First-principles data

LDA predicts that NaFe₂As₂ (space group #139) has a net moment of 0.6 μB/atom.

r2SCAN+D3(BJ) gives simple cubic As a density of states within about 0.2 eV of the Fermi level of 0.388 states/eV per atom.

r²SCAN predicts that Nb₅CN₄ (space group #166) (at 6 GPa) has a density of states within about 0.2 eV of the Fermi level of 0.394 states/eV per atom.

PBE+U gives Cu₈CrO₆ (space group #185) a theoretical gap between filled and empty bands at the mesh's k-points, which can be wider than the band gap (0 if under 0.1 eV) of 0.00 eV.

PBE0@PBE gives MgGeN₂ (space group #160) (-1.6% biaxial strain in the (0001) plane) a theoretical band gap of 2.3 eV. Experiment gives MgGeN2 (Pna21) a band gap of 4.28 eV (film, optical transmittance).

RPBE gives C15 CaAl₂ a volume of 22 Å³/atom. Experiment gives it a volume of 21.49 Å³/atom (diffraction).

PET-OMat-S (machine-learned potential) gives TaMoN2 (space group P-6) a lowest optical phonon at the zone centre (negative if imaginary) of 136.8 cm⁻¹.

GGA-PBE gives TaWMo2P4 (space group Pmm2) an energy of formation of -0.7 eV/atom.

GGA-PBEsol predicts that MgCd₄ZnS₆ (space group #156) (-1.2% biaxial strain in the (10-10) plane) has a hole mass (harmonic mean over directions) of 0.447 m_e, an energy relative to the unstrained cell of 2.029 meV/atom and a mean in-plane stress, positive in tension of -1.038 GPa.

GGA-PBEsol predicts that a nanosheet of As₂O₃ has a mean distance to the nearest neighbour of 1.795 Å, a height between the outermost atoms of 1.960 Å, a lattice constant a of 4.470 Å, a lattice constant b of 8.632 Å and a mean distance from the O site to its 2 nearest neighbours of 1.810 Å.

GGA-PBEsol predicts that L12 ZrIr₃ has a volume of 15 Å³/atom. In the lab, it shows a volume of 15.29 Å³/atom (diffraction).

CHGNet 0.3.0 (machine-learned potential) predicts that VNbMo₂O₁₀ (space group #99) (remark: doubtful: it relaxed to a cell whose proportions differ from the given one's by over 8%) has a shear modulus (Hill average) of 19.62 GPa, a Young's modulus (Hill average) of 53.01 GPa, an elastic constant C11 of 118.0 GPa, an elastic constant C12 of 51.05 GPa, an elastic constant C13 of 46.92 GPa and an elastic constant C33 of 55.22 GPa.

GGA-PBE gives PtCu₂ (space group #164) (on the lattice of AuCu2) a mean distance to the nearest neighbour of 2.631 Å and a mean distance from the Pt site to its 12 nearest neighbours of 2.754 Å.

LDA predicts that AlBNAs (space group #160) (on the lattice of GaBNAs) has a theoretical band gap of 0.3 eV.

PBE+D3(BJ) gives Sn₂S₃Se (space group #156) (-3.6% biaxial strain in the (0001) plane) a theoretical band gap of 0.3 eV.

GGA-PBEsol predicts that beta-Si3N4 (space group P63/m) (started as P63) has an energy relative to the P63/m structure of 0.00 meV/atom.

GGA-PBEsol gives rock-salt NbC (space group Fm-3m) a volume of 11 Å³/atom. In experiments on NbC (Fm-3m), the volume is 11.16 Å³/atom (diffraction).

GGA-PBE predicts that hexagonal-diamond Ge (space group P63/mmc) (+2.4% uniaxial strain along [11-20]) has a theoretical band gap of 0.0 eV.

GLLB-SC gives HfZrSi₂O₈ (space group #119) (-2.4% uniaxial strain along [100]) a theoretical smallest direct gap of 8.758 eV.

r²SCAN gives W (space group #229) a bulk modulus of 332 GPa. In the lab, W (Im-3m) shows a bulk modulus of 310 GPa (bcc, 298 K).

r²SCAN gives VSiO4 (space group I41md) a net moment of 0.2 μB/atom.

r2SCAN+rVV10+SOC predicts that Zr₄S₂Se₃Te₃ (space group #156) (remark: doubtful: it includes the strain energy of another functional's geometry) has an energy of formation of -1.3 eV/atom.

optB88-vdW gives CaLaAlO₄ (space group #107) a theoretical smallest direct gap of 3.491 eV.

r²SCAN gives CdHgZnTe₃ (space group #44) (+3% biaxial strain in the (001) plane) a volume of 34 Å³/atom.